When the (11-20) surface plane of NaLiBe2As2 in P-3m1 (7.6-Å-thick slab) is calculated with TPSS, the electron affinity χ is 3.03 eV.

When Ca3SiN3 in R-3 is calculated with DFT (PBEsol), the E_form is -1.21 eV per atom.

We ran DFT (PBEsol) on Sn incorporated on the In sublattice (Sn(In)) in Pu2Pt2In in P4/mbm (1 out of 6) (remark: not the ground state) and found that its cell parameter a is 7.554 angstrom, its cell parameter along the c axis is 3.772 angstrom, its avg. dopant–NN distance (4 neighbors) is 2.968 angstrom and its relative change in volume per atom is -0.048 %.

When Ba3AsPS8 in P3m1 is calculated with DFT (PBEsol) (remark: doubtful: the cell and its end members may not have kept one structure), the enthalpy of mixing ΔH_mix from the P-3m1 end members Ba3P2S8 and Ba3As2S8 is 1.933 meV/atom.

When Cu incorporated on the Au sublattice (Cu(Au)) (next to 6 Al and 4 Au) in Au3Al2 in Pnma (1 out of 24) is calculated with r2SCAN meta-GGA, the DOS within ~0.4 eV of EF is 0.222 states/eV per atom.

When a neutral vacancy on the W sublattice (V(W)) (site 3 of 6) in TiTaW14 in Cmmm (32-atom cell, μi = μi(pure element)) is calculated with r2SCAN meta-GGA, the defect formation enthalpy ΔHf is 3.85 eV.

We ran HSE12+SOC on the (010) surface plane of InAlPSb in P21/m (9.9-Å-thick slab) and found that its computed Eg is 0.00 eV.

We ran r2SCAN meta-GGA on ω-Ti and found that its cell parameter a is 4.568 angstrom and its cell parameter along the c axis is 2.825 angstrom. When it is measured, a = 4.627, c = 2.83 Å (polycrystal, X-ray diffraction).

When the (100) surface plane of Zr3Fe in Cmcm (8.1-Å-thick slab) is calculated with HSEsol (remark: doubtful: the run may have ended in a false, metastable or unconverged electronic or spin state), the DOS within ~0.2 eV of EF is 0.706 states/eV per atom and the spin polarization near the Fermi level is -1.92 %.

We ran HSE06 hybrid DFT on a 2D slab of Sn2Ge2S3Se5 (remark: doubtful) and found that its ionization potential is 6.63 eV.

When Ca5MnSe6 in C2/m is calculated with HSE06 hybrid DFT, the computed maximum bandgap in the neighbourhood of the Fermi energy is 2.821 eV, the computed E_gap (HOMO-LUMO) is 2.821 eV and the largest local spin magnetic moment μ_spin is 4.696 Bohr magnetons.

We ran HSE06 hybrid DFT on the (100) surface of CdZn4Se4Te in I-4m2 (4.1 Å film) and found that its computed Eg is 2.85 eV.

We ran PET-MAD-S 1.6 (machine-learned potential) on Ba6Sr5CaMg4 in C2/m and found that its Hill-averaged shear modulus GH is 8.14 GPa, its modulus of elasticity (Hill average) is 19.57 GPa, its maximum phonon frequency at Γ (simulation cell) is 154.9 cm⁻¹, its enthalpy of mixing ΔH_mix from the Immm end members Ba3Sr3Mg2 and Ba3Ca3Mg2 is 1.009 meV/atom, its νH is 0.202 and its longitudinal wave velocity of the polycrystalline aggregate is 2.725 km/s.

When ZrWCoSi2 in I-4m2 is calculated with BLYP, the magnetization M is 0.23 μB per atom.

We ran HSE06 hybrid DFT on K2HgTe2 in C2/m (remark: doubtful: it includes the strain energy of another functional's geometry) and found that its E_form is -0.85 eV per atom.

We ran HSE06 hybrid DFT on the (11-20) surface plane of ordered In0.5Al0.5As in P3m1 (4.1-Å-thick slab) and found that its computed minimum vertical band gap is 2.688 eV.

We ran r2SCAN+rVV10+SOC on Ti substituting for Ta (site 2 of 3) in Ta6NbN7 in Pm (1 in 12) (remark: doubtful: it includes the strain energy of another functional's geometry) and found that its ΔE_sub is -0.48 eV.

When Bi incorporated on the Si sublattice (Bi(Si)) (5-fold site) in BaPdSi3 in I4mm (1 out of 15) is calculated with r2SCAN+SOC (remark: doubtful: it includes the strain energy of another functional's geometry), the ΔE_sub is 0.26 eV.

We ran PET-OMAD-S (machine-learned potential) on W6Nb5MoPt4 in I-42m (remark: doubtful: it relaxed to a cell whose proportions differ from the given one's by over 8%) and found that its cell volume per atom is 16.0 Å^3/atom.

We ran r2SCAN meta-GGA on ZrVAg2Ga4 in P4mm (remark: doubtful: the cells may be in different spin or electronic states, so their differences needn't come from the stated change) and found that its DOS within ~0.4 eV of EF is 0.546 states/eV per atom.

When the (10-11) surface plane of SnBr2 in P63/m (8.1-Å-thick slab) is calculated with HSE12s, the electron affinity χ is 3.13 eV.

We ran HSE06 hybrid DFT on the (100) surface plane of RbSrSb in P4/nmm (11.2-Å-thick slab) and found that its computed minimum vertical band gap is 1.508 eV.

When a neutral vacancy on the Cd sublattice (V(Cd)) in Cd2SnO4 in C2/m (28 atoms per supercell) is calculated with DD-PBE0, the computed E_gap (HOMO-LUMO) is 0.713 eV, the net spin magnetisation per cell is 2 Bohr magnetons and the largest local spin magnetic moment μ_spin is 0.611 Bohr magnetons.

We ran HSE06 hybrid DFT on a neutral vacancy on the Ca sublattice (V(Ca)) in Ca2Pd3Si in R-3m (24-atom cell, μi = μi(pure element)) (remark: doubtful: it includes the strain energy of another functional's geometry) and found that its defect formation enthalpy ΔHf is 1.19 eV.